1. Mn2NiO3 (P-3m1, no. 164): PET-OMat-S (machine-learned potential) bulk modulus 155 GPa
2. ordered InTe0.5Se0.5, isolated sheet: HSE06@PBE calculated band gap 1.70 eV
3. CuIrW2 (Pmm2, no. 25): PET-OMat-S (machine-learned potential) formation energy 0.02 eV/atom
4. C4Li3Ni (Immm, no. 71): PBE calculated band gap 0.00 eV
5. ordered Mg0.5Cd0.25Zn0.25O (C2/m, no. 12): CHGNet 0.3.0 (machine-learned potential) volume 10.9 Å³/atom
6. ordered Sn0.5Si0.125Ge0.375N (P1, no. 1): MACE-MPA-0 (machine-learned potential) bulk modulus 38 GPa
7. TlSe-type KInS2 (I4/mcm): PBEsol elastic constant C13 8.10 GPa, elastic constant C33 96.90 GPa, elastic constant C44 10.15 GPa, Poisson's ratio (Hill average) 0.256, longitudinal speed of sound in a polycrystal 3.577 km/s, transverse speed of sound in a polycrystal 2.048 km/s
8. KLaRu2O6 (P4/mmm), +6.75% shear strain between [100] and [001]: MACE-MPA-0 (machine-learned potential) energy relative to the unstrained cell 11.07 meV/atom, shear stress 4.103 GPa
9. ordered Sn0.5Ge0.25Si0.25O2 (Pm, no. 6), (001) biaxial strain, ε = +1.5%: r2SCAN+rVV10 mean electron effective mass 0.23 m_e
10. Ag2Au3Sn (C2/m, no. 12), (001) biaxial strain, ε = +2.4%: LDA (remark: doubtful) energy relative to the unstrained cell 14.32 meV/atom
11. ordered Sn0.8125Si0.1875 (P3m1, no. 156): MACE-MPA-0 (machine-learned potential) volume 32.5 Å³/atom
12. BInN2 (Pmm2, no. 25): vdW-DF2 mean electron effective mass 0.25 m_e
13. IrPd (P-3m1, no. 164): PBEsol density of states within about 0.2 eV of the Fermi level 1.256 states/eV per atom
14. OSn2 (I41/amd, no. 141): MACE-MPA-0 (machine-learned potential) formation energy -0.60 eV/atom
15. PtS2 (platinum disulfide) (P-3m1, no. 164), +2% equibiaxial strain in (0001), other strain components zero: r2SCAN+rVV10 (remark: doubtful: it relaxed to a cell whose proportions differ from the given one's by over 8%) energy relative to the unstrained cell 12.15 meV/atom, mean in-plane stress, positive in tension 5.126 GPa
16. CoCuNb6 (Pm-3, no. 200): WC (remark: doubtful: the average over energy may be far from the value at the Fermi level itself, and can even change the other way) density of states within about 0.2 eV of the Fermi level 0.946 states/eV per atom
17. Na2ZnSe2 (Ibam), on the lattice of Na2ZnS2: HSE06@PBE calculated band gap 3.04 eV; vs experiment: unstrained Na2ZnSe2 (Ibam): band gap = 2.9 eV (powder, diffuse reflectance)
18. O5RuW (Amm2, no. 38), (010) biaxial strain, ε = +0.75%: PBE density of states within about 0.2 eV of the Fermi level 0.265 states/eV per atom
19. vacancy-ordered double perovskite cesium hexachlorotitanate, under an applied pressure of 4.5 GPa: PET-OMat-S+D3(BJ) (machine-learned potential) lowest optical phonon at the zone centre (negative if imaginary) 68.31 cm⁻¹
20. SiC (silicon carbide) (P63/mmc, no. 194): SCAN density of states within about 0.2 eV of the Fermi level 0.079 states/eV per atom, energy relative to the P63mc structure 845.8 meV/atom
21. SrAg2Si2 (I4/mmm), at 4 GPa: LAK density of states within about 0.2 eV of the Fermi level 0.276 states/eV per atom
22. Na2O9V4 (C2/m, no. 12): PBE+U net magnetic moment 0.27 μB/atom
23. MoO9Re2 (Cmmm, no. 65): SevenNet-0 (machine-learned potential) bulk modulus 163 GPa
24. ordered PdNiGe0.5Si1.5 (Pm, no. 6), -1.5% [001] uniaxial strain: PBE volume 14.0 Å³/atom
25. Ta4NbC5 (R-3m), -1% biaxial strain in the (0001) plane: PBE volume 11.1 Å³/atom
26. PbSi2N4 (P21/m): GFN1-xTB (tight binding) transverse speed of sound in a polycrystal 2.828 km/s, elastic Debye temperature 393.4 K
27. LaO6SbSrZn (F-43m, no. 216): PBEsol (remark: without LO-TO splitting) highest zone-center phonon frequency 760 cm-1
28. MgZnO2 (Pm), +1% biaxial strain in the (010) plane: PBE mean electron effective mass 0.25 m_e
29. Mo2GaC MAX phase (P63/mmc), +2.4% biaxial strain in the (0001) plane, other dimensions held: LDA density of states within about 0.2 eV of the Fermi level 0.614 states/eV per atom
30. Ba2BiTaO6 (R-3): HSE06@PBE calculated band gap 3.77 eV; vs experiment: Ba2BiTaO6 (R-3): band gap = 3.2 eV (film, 40 nm, optical absorption)
31. B20 manganese monosilicide, +0.8% [111] uniaxial strain: PBEsol volume 11.2 Å³/atom; vs experiment: unstrained MnSi (P213): volume = 11.82 Å³/atom (diffraction)
32. cubic aluminum phosphide, +2.25% equibiaxial strain in (001), other strain components zero: PBE (remark: without LO-TO splitting) highest zone-center phonon frequency 406 cm-1; vs experiment: unstrained AlP (sphalerite, F-43m): zone-centre TO phonon = 439 cm⁻¹ (298 K)